GGA-PBEsol run on ferroelectric LiNbO₃, (10-10) plane strained biaxially by -0.5% finished: calculated Eg = 3.46 eV; vs measured: LiNbO3 (R3c): optical gap = 3.72 eV (single crystal, undoped)
DFT-LDA run on SnTi₂ (space group P6₃/mmc) finished: calculated Eg = 0.00 eV
DFT-LDA run on PbSeSnTe (space group P2₁/m), (100) plane strained biaxially by -2.4% finished: calculated Eg = 0.00 eV
GW (G0W0 from PBEsol) run on HfO₈Ti₂Zr (space group I-4) finished: calculated Eg = 4.94 eV
DFT-LDA run on β-SnS (space group Cmcm), -1.5% biaxial strain in the (100) plane, other dimensions held finished: calculated Eg = 0.00 eV; vs measured: unstrained SnS (orthorhombic, Pnma): band gap = 1.08 eV (single crystal, 300 K, indirect, optical absorption)
HSE06@PBE run on HfO₈Zr₃ (space group Amm2), (001) plane strained biaxially by +1.5% finished: calculated Eg = 5.86 eV
rev-vdW-DF2 run on Ga₃InSSe₃ (space group P3m1), at a pressure of 1.5 GPa finished: calculated Eg = 0.44 eV
r²SCAN run on Ti2ScAlO6 (space group P4/mmm) finished: calculated Eg = 0.00 eV
PW91 run on Pd4Co2Si3 (space group Amm2), spins alternating (010) planes finished: calculated Eg = 0.00 eV
HSE06@PBE run on BrClK₂ (space group R-3m) finished: calculated Eg = 5.78 eV
revPBE+D3(BJ) run on CaC2-type C₂La, at a pressure of 8 GPa finished: calculated Eg = 0.00 eV; vs measured: C2La (I4/mmm) at ambient pressure: band gap = 0 eV (a metal, no gap)
r²SCAN run on MgInGaSnN4 (space group Pm) finished: calculated Eg = 0.92 eV
GGA-PBEsol run on O₂SeY₂ (space group P-3m1), +2% uniaxial strain parallel to [0001] finished: calculated Eg = 1.87 eV
vdW-DF2 run on SSe₃Sn₄ (space group Pm) finished: calculated Eg = 1.01 eV; vs measured: SSe3Sn4 (alloy, Pnma): band gap = 0.94 eV (300 K)
TASK run on sphalerite (SZn), +2% uniaxial strain parallel to [111] finished: calculated Eg = 3.78 eV; vs measured: unstrained SZn (zinc blende, F-43m): band gap = 3.7 eV
rev-vdW-DF2 run on GeO (space group P4/nmm) finished: calculated Eg = 1.07 eV
PBE+D3(BJ) run on Al₄S₃Se₃ (space group P2/m) finished: calculated Eg = 0.57 eV
PBE0 run on BaCaHf₂O₆ (space group P4/mmm), lattice fixed to that of BaSrHf₂O₆ finished: calculated Eg = 5.93 eV
GGA-PBEsol run on FeMn₂Ni₃ (space group Pmmm), -3% uniaxial strain parallel to [100] finished: calculated Eg = 0.00 eV
HSE run on O₂Ti (space group P3₂21), +1.6% uniaxial strain parallel to [1-100] finished: calculated Eg = 5.01 eV; vs measured: unstrained O2Ti (anatase, I41/amd): band gap = 3.2 eV
GGA-PBE run on Al2AsPO8 (space group I-4), +2.4% biaxial strain in the (001) plane finished: calculated Eg = 4.69 eV
LAK run on Li4NiHg2Sn (space group R3m), +1.6% uniaxial strain along [0001], other dimensions held finished: calculated Eg = 0.00 eV
PW91 run on Li₂O₆TiW (space group R3), at a pressure of 6 GPa finished: calculated Eg = 3.57 eV
GGA-PBE run on Hg₄Sb (space group R-3m), at a pressure of 3 GPa finished: calculated Eg = 0.00 eV
GW (G0W0 from PBE) run on TiSiC2 (space group P3m1), on the lattice of HfSiC2 finished: calculated Eg = 1.47 eV
HSE03 run on SnPt2S3Se3 (space group P3m1) finished: calculated Eg = 0.57 eV
GGA-PBE run on Se₄SnZr (space group P-4m2), lattice fixed to that of ZrSnS₄ finished: calculated Eg = 0.00 eV
vdW-DF-cx run on NbS₅Ta (space group Cmcm) finished: calculated Eg = 0.00 eV
GW (G0W0 from PBE) run on GaN₃Sc₂ (space group P3m1), ordered P3m1 structure with 17% unlike-atom pairs finished: calculated Eg = 3.24 eV
GGA-PBE run on Cs₂CuF₆ (space group Fm-3m) finished: calculated Eg = 0.00 eV
GGA-PBEsol run on Al₂F₈KTl (space group Cmmm) finished: calculated Eg = 4.98 eV
PBE0@PBE run on CdPb₃Se₄ (space group C2/m), biaxially strained by +3% in the (100) plane, cell otherwise fixed finished: calculated Eg = 1.89 eV